{"formula": "monoclinic MgZn2 (001) surface", "sg": "C2/c", "case": "4.8 Å film", "xc": "r²SCAN", "surface energy σ [J/m2]": 0.59}
{"formula": "tetragonal VPd5Au2 (100) surface", "sg": "I4/mmm", "case": "9.8 Å film", "xc": "r²SCAN", "net spin moment [μB per atom]": 0.17}
{"formula": "tetragonal Zr2TaGe2 (100) surface", "sg": "P4/mbm", "case": "3.5 Å film", "xc": "MS-PBEl", "density of states within about 0.2 eV of the Fermi energy [states/eV per atom]": 1.407}
{"formula": "tetragonal YIrAl4Si2", "sg": "P4/mmm", "case": "Pd(Ir), 1 in 4", "xc": "GGA-PBEsol", "density of states within about 0.4 eV of the Fermi energy [states/eV per atom]": 0.328}
{"formula": "tetragonal CoPdNi2", "sg": "P4/mmm", "xc": "PET-OMat-S (machine-learned potential)", "atomic volume [A^3/atom]": 12.0}
{"formula": "orthorhombic ScCuSnS3", "sg": "Cmc2_1", "xc": "r²SCAN", "heat of formation [eV per atom]": -1.15}
{"formula": "hexagonal Cr2MoVN4", "sg": "P-6m2", "xc": "GGA-PBEsol", "density of states within about 0.4 eV of the Fermi energy [states/eV per atom]": 0.518}
{"formula": "monoclinic Pd4Au3In2", "sg": "C2/m", "xc": "r²SCAN", "atomic volume [A^3/atom]": 16.8}
{"formula": "orthorhombic MgCuO2", "sg": "Cmme", "case": "neutral Vac(Mg), 32-atom cell, from the pure elements", "xc": "DFT-LDA", "remark": "doubtful: it includes the strain energy of another functional's geometry", "defect formation energy [eV]": 5.73}
{"formula": "hexagonal LaBr3", "sg": "P63/m", "case": "(0001) surface, 15.6 Å film", "xc": "r²SCAN", "theoretical minimum vertical band gap [eV]": 3.356, "measured": "bulk LaBr3 (P63/m): band gap = 5.9 eV"}
{"formula": "monoclinic MgZn5O6", "sg": "P2", "case": "Cu(Zn) (site 1 of 3), 1 in 10", "xc": "WC", "theoretical gap between the highest occupied and lowest unoccupied levels [eV]": 0.000}
{"formula": "orthorhombic VMo11", "sg": "Immm", "xc": "r²SCAN", "unit-cell edge length a [angstrom]": 4.437, "b [angstrom]": 6.271, "c lattice constant [angstrom]": 13.31, "calculated density [g/cm³]": 9.921, "mean distance to the closest neighbouring atom [angstrom]": 2.705, "shortest interatomic contact [angstrom]": 2.697}
{"formula": "monoclinic Ba3Sr3TiO8", "sg": "C2/m", "xc": "GGA-PBEsol", "remark": "doubtful", "harmonic mean of the directional hole effective masses [m_0]": 0.940}
{"formula": "beta-MoB", "sg": "Cmcm", "xc": "r²SCAN", "unit-cell edge length a [angstrom]": 3.146, "b [angstrom]": 8.495, "c lattice constant [angstrom]": 3.083, "measured": "a = 3.142, b = 8.496, c = 3.072 Å (on the paper's own axes)"}
{"formula": "monoclinic Hf2Zr2S7Te", "sg": "Pm", "case": "Cl(S) (site 3 of 7), 1 in 14", "xc": "BEEF-vdW", "density of states within about 0.4 eV of the Fermi energy [states/eV per atom]": 0.289}
{"formula": "monoclinic Pd12Se15Cl", "sg": "Pm", "xc": "revTPSS", "density of states within about 0.4 eV of the Fermi energy [states/eV per atom]": 0.543}
{"formula": "trigonal PNO", "sg": "P3_2", "case": "C(N), 11.1% C", "xc": "r²SCAN", "theoretical max. energy gap near EF [eV]": 3.739, "theoretical gap between the highest occupied and lowest unoccupied levels [eV]": 1.353}
{"formula": "roterbärite (CuPdBiSe3)", "case": "(010) surface plane, 4.0 Å film", "xc": "GGA-PBEsol", "surface energy σ [J/m2]": 0.56}
{"formula": "monoclinic nickel monosilicide", "sg": "C2/m", "xc": "r²SCAN", "density of states within about 0.2 eV of the Fermi energy [states/eV per atom]": 0.291, "average electron speed at the Fermi level [10⁵ m/s]": 6.929}
{"formula": "tetragonal Ca2MgGa3Al4", "sg": "P-4m2", "case": "neutral Vac(Ca), 30-atom cell, from the pure elements", "xc": "r2SCAN+rVV10+SOC", "remark": "doubtful: it includes the strain energy of another functional's geometry", "defect formation energy [eV]": 2.65}
{"formula": "monoclinic WMo3STe7", "sg": "Cm", "case": "neutral Vac(Te) (site 1 of 7), 24-atom cell, from the pure elements", "xc": "DFT-LDA", "remark": "doubtful: it includes the strain energy of another functional's geometry", "defect formation energy [eV]": 3.05}
{"formula": "orthorhombic Sc6IrAg5 (010) surface", "sg": "Cmmm", "case": "7.1 Å film", "xc": "GGA-PBEsol", "density of states within about 0.2 eV of the Fermi energy [states/eV per atom]": 1.022}
{"formula": "Sc2HfRu3", "sg": "P-3m1", "case": "Ni substituting for Ru (next to 1 Hf and 7 Sc), 1 in 18", "xc": "r2SCAN+rVV10", "energy of substitution [eV]": -0.11}
{"formula": "triclinic Ge8SSe6Te", "sg": "P1", "xc": "GGA-PBEsol", "unit-cell edge length a [angstrom]": 3.941, "b [angstrom]": 6.989, "c lattice constant [angstrom]": 13.57}